Simulation summary

GGA-PBEsol run on rock salt tin telluride (Fm-3m), +2.4% [110] uniaxial strain finished: E_strained − E_unstrained = 2.832 meV per atom, σ_uniaxial (tensile > 0) = 1.156 GPa
GGA-PBE run on WMo2 (P-3m1) finished: DOS near E_F (about ±0.2 eV) = 0.564 states/eV per atom
PW91 run on Pt2GeSi (P4/mmm), at a pressure of 8 GPa finished: DOS near E_F (about ±0.2 eV) = 0.479 states/eV per atom, average Fermi velocity = 6.648 10⁵ m/s
GGA-PBEsol run on NiVAs2 (Pmn21) finished: longest Ni–neighbour distance in the first coordination sphere = 2.927 Å
GGA-PBEsol run on MoO3, sheet, +1.2% biaxial strain in its plane finished: average nearest-neighbor distance = 1.763 Å, distance between the outermost atomic planes = 6.195 Å, minimum first-shell coordination distance d_min of Mo = 1.673 Å, longest Mo–neighbour distance in the first coordination sphere = 2.163 Å
PBE0 run on Al3As2Sb (Cm), in the Ga3As2Sb lattice finished: calculated minimum direct band gap = 2.050 eV
GGA-PBE run on NiCo2S4 (nickel cobalt sulfide) (Fd-3m), under biaxial strain of -0.75% in the (001) plane finished: DOS near E_F (about ±0.4 eV) = 0.530 states/eV per atom
RPBE run on hexagonal nickel(II) sulfide, starting from the P63mc structure finished: DOS near E_F (about ±0.2 eV) = 0.685 states/eV per atom, average Fermi velocity = 3.238 10⁵ m/s
GGA-PBE run on Ir6GeSi2 (P-62m) finished: V/N = 14.6 Å3/atom
GGA-PBEsol run on wurtzite lithium iodide finished: crystallographic density D_x = 3.495 g/cc, average nearest-neighbor distance = 2.743 Å, a-axis lattice constant = 4.495 Å, c-axis length = 7.268 Å, mean I-site bond distance (CN = 4) = 2.744 Å; vs lab value: LiI (Fm-3m): density 4.061 g/cm³ (single crystal, 298 K); LiI (P63mc): a = 4.514, c = 7.311 Å (film, X-ray diffraction)
r²SCAN run on MgZn (P-6m2) finished: DOS near E_F (about ±0.2 eV) = 0.281 states/eV per atom, average Fermi velocity = 11.26 10⁵ m/s
HSE06@PBE run on MoS2, sheet finished: ionisation energy = 6.04 eV